- bismuth cobaltate (BiCoO3) (R-3, #148): hybrid DFT (HSE06) calculated E_g 3.23 eV [measured: BiCoO3 (tetragonal perovskite, P4mm): band gap 1.7 eV (powder, soft X-ray emission and absorption)]
- sulvanite copper niobium sulfide: r2SCAN+rVV10 atomic volume 20.1 A^3/atom [measured: volume 20.80 Å³/atom (294 K, diffraction)]
- Cu2FeNiO4 (P2/m, #10): DFT (r2SCAN) ΔE_f -1.07 eV atom⁻¹
- Nb3S5 (P1, #1): DFT (PBE) magnetization M 0.00 Bohr magnetons per atom
- Sm2MgCu2 (P4/mbm): the Hubbard-I limit (on PBEsol, with multiplets scaled to measurement) position of the empty 4f level relative to E_F 0.88 eV, Hubbard-I lanthanide valency 3
- Al2SiTi (P4/nmm, #129): DFT (PBE) atomic volume 15.0 A^3/atom
- CrN2Sc (R-3m, #166): DFT (r2SCAN) magnetization M 0.00 Bohr magnetons per atom
- GeHg2O4 (Fddd, #70): r2SCAN+rVV10 rigidity modulus 23 GPa, Young modulus 62 GPa
- PdPt2S6 (P-1, #2): HSE06+D3 calculated E_g 1.70 eV
- LiNbO3-type ZnGeO3 (R3c): hybrid DFT (HSE06) calculated minimum direct band gap 3.72 eV, density 6.53 g/cm^3, decomposition energy ΔE_d (compound minus competing phases) 110 meV atom⁻¹
- Mo2PV (P42/mmc, #131): DFT (r2SCAN) atomic volume 13.6 A^3/atom
- TmLuPtAu (F-43m): DFT (PBE) atomic volume 21.2 A^3/atom
- hafnium tungstate (HfW2O8) (C2, #5): r2SCANh ΔE_f -2.57 eV atom⁻¹
- Rb2Pd7As4 (R-3m): DFT (r2SCAN) ΔE_f -0.42 eV atom⁻¹
- F6LiNiRb2 (I4/mmm, #139): DFT (r2SCAN) ΔE_f -2.69 eV atom⁻¹
- KLa2O9V3 (C2/m, #12): DFT (r2SCAN) density 5.91 g/cm^3, decomposition energy ΔE_d (compound minus competing phases) 18 meV atom⁻¹, cohesive energy 6.27 eV atom⁻¹, Fermi-level density of states 0.22 per eV per atom
- KNO3 (P-421m): DFT (PBE) ΔE_f -0.98 eV atom⁻¹ [measured: KNO3 (rhomb): formation enthalpy -494.5 kJ/mol, or -1.025 eV/atom (298 K)]
- Cl2NZr2 (P-3m1, #164): DFT (PBE) density 4.40 g/cm^3, decomposition energy ΔE_d (compound minus competing phases) -26 meV atom⁻¹, cohesive energy 5.85 eV atom⁻¹, Fermi-level density of states 0.24 per eV per atom
- Ge2KN3 (Cmc21, #36): DFT (r2SCAN) atomic volume 13.1 A^3/atom
- selenious anhydride (SeO2) (Cmce, #64): r2SCAN+rVV10 bulk modulus B 23 GPa
- Heusler Cu2InSc (Fm-3m, #225): DFT (r2SCAN) bulk modulus B 109 GPa
- nickel(III) oxyhydroxide (NiO(OH)) (Fdd2, #43): DFT (r2SCAN) maximum local magnetic moment 1.05 Bohr magnetons, magnetization 0.40 T, magnitude of the spin polarisation of the Fermi-level density of states 100 %, energy advantage of parallel spin alignment over the best alternative arrangement 40.1 meV per magnetic atom
- KCaBiI6 (C2): DFT (r2SCAN) atomic volume 49.0 A^3/atom
- As3Ba3TaTe (P6322, #182), NM calculation: DFT (r2SCAN) calculated minimum direct band gap 0.11 eV